Simulation summary

WC predicts that ilmenite lithium niobate has a computed band gap of 4.04 eV. When LiNbO3 (R3c) is measured, the band gap is 3.76 eV (powder, diffuse reflectance). r²SCAN+D4 gives a (1 0 0) slab of InGaAlN₃ (P2₁, monoclinic) (film 9.8 angstroms in thickness) an electron affinity of 3.83 eV. DFT (PBE) gives the (010) surface of GeSc2SeTe3 (Imm2) (5.9 Å film) a mean distance to the nearest neighbour of 2.717 Å, a distance between the film's outermost nuclei of 3.746 Å and a shortest distance between two atoms of 2.562 Å. DFT (PBE) gives LaScTe (P4/nmm, tetragonal) a volume of 28.1 Å³ per atom. rev-vdW-DF2 gives a 2D sheet of boron nitride (Fmm2, orthorhombic) (thickness of 3 layers) an electron effective mass of 0.43 electron masses. vdW-DF-cx gives Ag11CuSn4 (Fmm2) a density of states within about 0.4 eV of the Fermi level of 0.275 states/eV per atom. DFT (PBE) predicts that a (112̄0) slab of ordered Sn₀.₅Ge₀.₅S₀.₅Se₀.₅ (R3m, rhombohedral) (film 4.0 angstroms in thickness) (remark: doubtful: it includes the strain energy of another functional's geometry) has a surface energy of 0.23 J/m². DFT (PBE) predicts that Ti substituting for Nb in NbP (I41md) (1 in 18) has a lattice constant a of 3.340 Å, a lattice constant c of 11.43 Å, a mean distance from the doped site to its 6 nearest neighbours of 2.525 Å and a change in volume per atom of -0.144 %. DFT-LDA predicts that a slab model of the (111) surface of gold (roughly 7 Å in thickness, outermost Au sites occupied by Ni) has a density of states within about 0.2 eV of the Fermi level of 2.228 states/eV per atom, a spin polarisation near the Fermi level of -80.62 % and a largest spin moment on one atom of 0.655 μB. r2SCAN meta-GGA gives a (0 1 0) slab of HfSnO₄ (Pnc2, orthorhombic) (film 9.8 angstroms in thickness) an ionization energy of 7.94 eV. HSE06 hybrid DFT predicts that a sheet of beta-InSe (P63/mmc) (1 layer) has an electron affinity of 4.08 eV. Measurements on InSe (layered, R3m) find an electron affinity of 4.45 eV (few layers). DFT (PBE) predicts that Cs2ScInF6 (Fm-3m) has a computed smallest direct gap of 4.336 eV. vdW-DF-C09 predicts that a (0 0 1) slab of rutile ruthenium(IV) oxide (film 6.2 angstroms in thickness) has a work function of 4.43 eV. In experiments on RuO2 (P42/mnm), the work function is 4.9 eV. DFT (PBEsol) predicts that P substituting for Se (next to 2 Mo and 1 W) in a sheet of W₂MoS₄Se₂ (site fraction 1/6) (remark: doubtful: the moment doesn't fit the electron count, so bands are partly filled on this k-mesh) has a net spin moment of the cell of 0.529 μB and a largest spin moment on one atom of 0.048 μB. PBE+D3(BJ) gives Au₂WS₄ (P4̄2m, tetragonal) (remark: doubtful) a static dielectric constant of 7.7. HSE06@PBE predicts that a (0 1 0) slab of niobium(V) oxide (Pmmn, orthorhombic) (film 6.4 angstroms in thickness) has a computed smallest direct gap of 4.749 eV. In experiments on bulk Nb2O5 (orthorhombic T-phase, Pbam), the band gap is 3.42 eV (powder, UV-vis spectroscopy). DFT-LDA predicts that a 2D sheet of HfSSe (P3m1, trigonal) (thickness of 2 layers) (remark: doubtful) has an electron affinity of 5.30 eV. DFT-LDA gives a (101̄0) slab of TiMoN₂ (P3̄m1, trigonal) (film 7.4 angstroms in thickness) a work function of 4.55 eV. DFT (PBEsol) gives a (0 0 1) slab of sodium antimonite (C2/c, monoclinic) (film 4.4 angstroms in thickness) a computed band gap of 2.42 eV. rev-vdW-DF2 predicts that a (1 1 0) slab of RuPdZnPb (P4mm, tetragonal) (film 4.6 angstroms in thickness) has a computed band gap of 0.00 eV. DFT (PBEsol) gives a (1 1 0) slab of TiNbRu₂ (Fm3̄m, cubic) (film 6.6 angstroms in thickness) a surface energy of 2.45 J/m². DFT (PBEsol) predicts that a neutral vacancy on the K sublattice in CsKNiF₆ (F4̄3m, cubic) (pure-element reservoirs, 36-atom supercell) has a formation energy of 6.45 eV. rVV10 gives Pd2Si (P-62m) a density of states within about 0.4 eV of the Fermi level of 0.228 states/eV per atom. r2SCAN meta-GGA predicts that neutral H in an interstitial position in rocksalt europium monoxide (32-atom supercell) (remark: doubtful) has a density of states within about 0.4 eV of the Fermi level of 0.639 states/eV per atom and a spin polarisation near the Fermi level of 86.76 %.